DFT (PBEsol) gives NbVO5 in Cm (at 12 GPa) a largest O–ligand distance in the first coordination shell of 2.151 Å and a volume strain ε_V of -6.947 %.

DFT (LDA) gives baddeleyite-type hafnium oxide a computed energy gap of 3.91 eV. In the lab, it shows a band gap of 5.7 eV (monoclinic).

DFT (PBE) predicts that BrCo2P in R3m has a ΔE_f of 0.01 eV/atom.

HSE06@PBE gives In2Ga3Al3N8 in Pm (Pm order with 67% unlike pairs) a computed minimum direct band gap of 2.229 eV.

MACE-MPA-0 (machine-learned potential) gives 9R-zinc sulfide a second-order elastic constant C44 of 26.18 GPa.

MACE-MPA-0 (machine-learned potential) predicts that Ca2O6SiTi in P4/mmm has an average volume per atom of 10.5 Å³ per atom. As measured, Ca2O6SiTi (Fm-3m) has a volume of 10.17 Å³/atom (diffraction).

DFT (PBE) predicts that CsCl-type HfRu (remark: without LO-TO splitting) has a maximum zone-center phonon frequency (no LO-TO splitting) of 163 cm-1.

MACE-MPA-0 (machine-learned potential) gives Al2CuNiRu in I4mm (remark: without LO-TO splitting) a maximum zone-center phonon frequency (no LO-TO splitting) of 334 cm-1.

LAK predicts that PbCaTi2O6 in Cmcm (remark: doubtful) has an electron effective mass m* of 0.83 m_e.

hybrid DFT (HSE06) predicts that HfO6Pb2Ru in P4/mmm (at a pressure of 9 GPa) (remark: doubtful: the cells may be in different spin or electronic states, so their differences needn't come from the stated change) has a magnetic moment of 0.20 μ_B/atom.

HSE06@PBE predicts that an atomically thin sheet of InSe (indium monoselenide) has an IP of 6.44 eV.

DFT (LDA) gives Au in Fm-3m a second-order elastic constant C44 of 63.95 GPa. Measurements on it find a C44 of 42 GPa (cubic, single crystal, 296.5 K).

MACE-MPA-0 (machine-learned potential) predicts that BaSrZr2O6 in P4/mmm has a lowest optical-branch frequency at the BZ center (negative for an imaginary mode) of -58.39 cm-1.

WC gives Ag in Fm-3m a second-order elastic constant C44 of 60.34 GPa, a Poisson's ratio (Voigt–Reuss–Hill average) of 0.363, an aggregate compressional wave velocity V_P of 4.018 km s⁻¹, a transverse sound velocity v_t of the polycrystalline aggregate of 1.863 km s⁻¹ and a θ_D from elastic constants of 243.6 K. As measured, it has a C44 of 46.12 GPa (fcc, single crystal, 300 K), a Poisson's ratio of 0.38 (fcc), a longitudinal speed of sound of 3.65 km/s (isotropic), a transverse speed of sound of 1690 m/s, or 1.69 km/s (fcc) and a Debye temperature of 226 K.

DFT (PBEsol) gives SrHfO3 in Pm-3m (on the lattice of SrTiO3) a mean nearest-neighbor separation of 2.109 Å and an average distance from the Hf site to its 6 nearest neighbors of 1.948 Å.

DFT (PBEsol) predicts that Cu3Pt in P4/mmm has an average volume per atom of 12.4 Å³ per atom.

MACE-MPA-0 (machine-learned potential) gives Mg4O6Pd in R-3c a lowest optical-branch frequency at the BZ center (negative for an imaginary mode) of -95.88 cm-1.

DFT (PBEsol) predicts that an atomically thin sheet of MoSe4Ta (under an in-plane biaxial strain of -2.4%) has a density of states within about 0.2 eV of the Fermi energy of 0.661 states/eV per atom, an energy difference ΔE with respect to the unstrained lattice of 15.02 meV per atom and an average in-plane stress (tensile positive) of -2.957 N/m.

DFT (r2SCAN) gives Ag3Sn in I4/mmm (remark: without LO-TO splitting) a maximum zone-center phonon frequency (no LO-TO splitting) of 139 cm-1.

DFT (LDA) predicts that RuCo4Si10 in R-3m has a density of states within about 0.4 eV of the Fermi energy of 0.376 states/eV per atom.

DFT (LDA) predicts that HfC (hafnium carbide) in P63/mmc has a density of states within about 0.2 eV of the Fermi energy of 0.092 states/eV per atom.

DFT (PBE) gives CuIr in P-6m2 an average volume per atom of 13.6 Å³ per atom.

MACE-MPA-0 (machine-learned potential) predicts that TiSiO4 (titanium orthosilicate) in P-3m1 has a K_0 of 110 GPa.

DFT (r2SCAN) gives Ag2GePbTe4 in Ama2 a computed minimum direct band gap of 0.844 eV.